{"formula": "InSbTe₃", "sg": "C2/m", "xc": "DFT-LDA", "remark": "doubtful", "average DOS within approximately ±0.2 eV of the Fermi level [states/eV per atom]": 0.237}
{"formula": "Cs₂TiF₆ (cesium hexafluorotitanate(IV))", "sg": "P3̄m1", "case": "O_F, 8.33% O substitution", "xc": "hybrid DFT (HSE06)", "calculated E_LUMO − E_HOMO [eV]": 3.421, "total spin magnetic moment of the cell [Bohr magnetons]": 1, "largest atomic spin magnetic moment [Bohr magnetons]": 0.755}
{"formula": "PbSi₂CGe₂", "sg": "Cm", "xc": "DFT (r2SCAN)", "V/N [Å3/atom]": 20.0}
{"formula": "B2 TiZn", "case": "(110) facet, 13.1 Å thick film", "xc": "MACE-MPA-0 (machine-learned potential)", "specific surface energy [J m-2]": 1.63}
{"formula": "Si₂CGe", "sg": "R3m", "case": "Sb_Si (next to 4 C), 1-in-16 replacement", "xc": "DFT (PBE)", "lattice parameter along the a axis [Å]": 3.553, "c [Å]": 35.27, "average distance from the dopant site to its 4 nearest neighbors [Å]": 2.323, "relative change in mean atomic volume [%]": 4.799}
{"formula": "WMoSe4", "sg": "Pmma", "case": "sheet, 1 layer", "xc": "r²SCAN+rVV10", "calculated E_gap [eV]": 1.65, "experiment": "Mo0.5W0.5Se2 (monolayer, P63/mmc): optical gap 1.57 eV (monolayer, 300 K, photoluminescence)"}
{"formula": "Bi₂FeRuO₆", "sg": "R3", "xc": "SevenNet-0 (machine-learned potential)", "V/N [Å3/atom]": 13.2}
{"formula": "ZnSe (zinc monoselenide)", "sg": "I4̄m2", "case": "In_Zn, 25% In doping, -1% biaxial strain in the (001) plane", "xc": "DFT (PBE)", "lattice parameter along the a axis [Å]": 4.012, "c [Å]": 6.255, "average distance from the dopant site to its 4 nearest neighbors [Å]": 2.750, "relative change in mean atomic volume [%]": 7.955}
{"formula": "ZrTiSi2", "sg": "Pmn21", "case": "(010) surface, 13.5 Å film", "xc": "DFT (r2SCAN)", "calculated E_gap [eV]": 0.00}
{"formula": "MoSeS (molybdenum sulfoselenide)", "sg": "P3̄m1", "case": "Sb_S (site 1 of 2), 1-in-12 replacement", "xc": "PBE+D3(BJ)", "substitution energy E_sub [eV]": 2.30}
{"formula": "WMo", "sg": "Cmmm", "case": "(010) surface, 4.4 Å film", "xc": "DFT (PBEsol)", "specific surface energy [J m-2]": 3.22}
{"formula": "FeCo₃", "sg": "C2/c", "case": "(001) facet, 8.1 Å thick film", "xc": "DFT (PBEsol)", "average DOS within approximately ±0.2 eV of the Fermi level [states/eV per atom]": 1.071, "spin polarization P close to the Fermi level [%]": -64.80, "largest atomic spin magnetic moment [Bohr magnetons]": 2.712}
{"formula": "SnSi₅C₆", "sg": "P3m1", "case": "V_Si⁰ (site 1 of 5), cell size N_atoms = 36", "xc": "AM05", "remark": "doubtful: the moment doesn't fit the electron count, so bands are partly filled on this k-mesh", "total spin magnetic moment of the cell [Bohr magnetons]": 1.514, "largest atomic spin magnetic moment [Bohr magnetons]": 0.269}
{"formula": "α-ditantalum carbide", "sg": "P3̄m1", "case": "Hᵢ⁰, in the tantalum-rich limit, using a cell of 27 atoms", "xc": "DFT (PBEsol)", "defect formation energy [eV]": -0.44}
{"formula": "Re2AlB2", "sg": "Cmmm", "case": "(110) surface, 11.7 Å film", "xc": "DFT (PBE)", "average DOS within approximately ±0.2 eV of the Fermi level [states/eV per atom]": 0.487}
{"formula": "TiTaC₂", "sg": "R3̄m", "case": "Zr_Ta, 1-in-8 replacement", "xc": "MACE-MPA-0 (machine-learned potential)", "substitution energy E_sub [eV]": -0.33}